First-principles data

[LDA (VWN)] cubic potassium bismuthide: theoretical band gap = 0.2 eV
[LDA] SnCdO2 (P4mm), on the lattice of SnZnO2 (remark: without LO-TO splitting): maximum zone-center phonon frequency (no LO-TO splitting) = 508 1/cm
[PBE] InGa4Al3N8 (Cm), +2% axial strain in the [001] direction: m_e* = 0.19 m_0
[HSE06] BaSrZrTiO6 (Pmm2), +1.5% uniaxial deformation along [001], cell otherwise fixed: theoretical band gap = 4.0 eV
[PBE+U] Ca4Ni6SO16 (Fmm2): total magnetic moment per atom = 0.0 μB/atom
[SevenNet-0 (machine-learned potential)] Fe2GaN3 (Imm2), -1.2% (100) biaxial strain: strain energy = 1.164 meV per atom, average of the two in-plane principal stresses (tension taken as positive) = -1.530 GPa
[r2SCAN+rVV10] GaS (R-3m): lowest ω_opt(Γ) (< 0 if imaginary) = 75.60 1/cm
[PBE+D3(BJ)] CuGaCl4 (C2/m): atomic volume = 21 Å³/atom [measured: CuGaCl4 (P-42c): volume 24.90 Å³/atom (288 K, diffraction)]
[PET-MAD-S 1.6 (machine-learned potential)] WMoO6 (P4/nmm): stiffness matrix element C44 = 45.75 GPa, ν_H = 0.228, polycrystalline P-wave velocity = 6.279 km s⁻¹, transverse acoustic velocity v_T in polycrystalline form = 3.726 km s⁻¹, Debye temperature from elastic constants = 508.9 K
[GW (G₀W₀@PBEsol)] ZrSSe (P3m1): theoretical direct gap E_g,dir = 2.000 eV
[AM05] TaNbC2 (P-6m2), (10-10) in-plane biaxial strain of +2.25%, no out-of-plane cell relaxation (remark: doubtful: it includes the strain energy of another functional's geometry): strain energy = 21.76 meV per atom
[PBE+D3(BJ)] V2WMoS8 (Pmm2) (remark: doubtful): electronic density of states near the Fermi level (within about 0.4 eV) = 0.458 states/eV per atom
[PBEsol] RbSb2 (Fd-3m): bulk modulus B = 36 GPa
[PBEsol] Ni2MnGa (I4/mmm), -1.5% axial strain in the [100] direction: atomic volume = 12 Å³/atom
[PBE] dicobalt silicide (Co2Si) (Fm-3m), spin-unpolarized (remark: doubtful): electronic density of states near the Fermi level (within about 0.4 eV) = 1.284 states/eV per atom
[PBEsol] PtNiCo2 (P4mm): lowest ω_opt(Γ) (< 0 if imaginary) = 144.7 1/cm
[r2SCAN+D3(BJ)] InGa3Se3S (P3m1), at a pressure of 3 GPa: relative change in volume ΔV/V_0 = -7.525 %
[PBEsol] NbAs (I41md), on the lattice of NbP: lowest ω_opt(Γ) (< 0 if imaginary) = 161.8 1/cm
[PET-OMAD-S+D3(BJ) (machine-learned potential)] Al4TeSeS2 (P3m1): Voigt–Reuss–Hill shear modulus = 19.76 GPa, isotropic Young's modulus in the Voigt–Reuss–Hill (VRH) scheme = 50.26 GPa, stiffness matrix element C11 = 86.22 GPa, stiffness matrix element C12 = 27.22 GPa, stiffness matrix element C13 = 14.44 GPa, stiffness matrix element C33 = 56.25 GPa
[r2SCAN+D3(BJ)] TaWSe4 (P-3m1), -0.5% (0001) biaxial strain: unit-cell edge length a = 3.359 Å, c-axis lattice parameter = 26.00 Å, ρ_calc = 8.900 g/cm^3, nearest-neighbor distance averaged over all atoms = 2.557 Å, minimum first-shell distance around W = 2.542 Å, first-shell W bond distance (max.) = 2.542 Å [measured: unstrained W0.50Ta0.50Se2 (alloy, CdCl2 type, R-3m): density 8.999 g/cm³ (powder, X-ray density)]
[r2SCAN] Ir5Ni2Pt (Pm), at a pressure of 6 GPa: electronic density of states near the Fermi level (within about 0.2 eV) = 1.258 states/eV per atom
[PBEsol+SOC] AuAg2Sb2 (Aea2): electronic density of states near the Fermi level (within about 0.2 eV) = 0.318 states/eV per atom
[PBEsol] NaLiS2 (P3m1), +1.5% (0001) biaxial strain (remark: doubtful: the differences between the cells may be largely numerical noise or rounding): hole effective mass (harmonic mean over directions) = 1.337 m_0
[PBE+D3] Cu2PbSnTe4 (I-4), +1.6% (100) biaxial strain: electronic density of states near the Fermi level (within about 0.2 eV) = 0.560 states/eV per atom, strain energy = 0.229 meV per atom, average of the two in-plane principal stresses (tension taken as positive) = 0.321 GPa